Task: estimate the DFT (r2SCAN) result for TaMoW4 (space group No. 12).
Answer: volume per atom 16.2 Å^3/atom

Task: estimate the DFT (r2SCAN) result for Sr2MgO2I2 (space group No. 12).
Answer: volume per atom 25.1 Å^3/atom

Q: What does GFN1-xTB (tight binding) give for Pb4CdTe5 (space group No. 12)?
A: The volume per atom is 30.0 Å^3/atom.

Task: estimate the vdW-DF result for ZnY2GeN4 (space group No. 121).
Answer: volume per atom 15.8 Å^3/atom

Task: estimate the SG4 result for A15 V3Ni (-3% axial strain in the [111] direction).
Answer: volume per atom 12.2 Å^3/atom

Task: estimate the DFT (r2SCAN) result for Ti2Fe (space group I4/mmm) (+1% biaxial strain in the (110) plane).
Answer: volume per atom 14.2 Å^3/atom

Task: estimate the hybrid DFT (HSE06) result for CdSnGePAs (space group No. 1).
Answer: volume per atom 24.1 Å^3/atom

Task: estimate the hybrid DFT (HSE06) result for WAlO4 (space group No. 12) (+3% (100) biaxial strain).
Answer: volume per atom 10.2 Å^3/atom
Experimentally, unstrained WAlO4 (C2/m) has a volume of 9.78 Å³/atom (diffraction).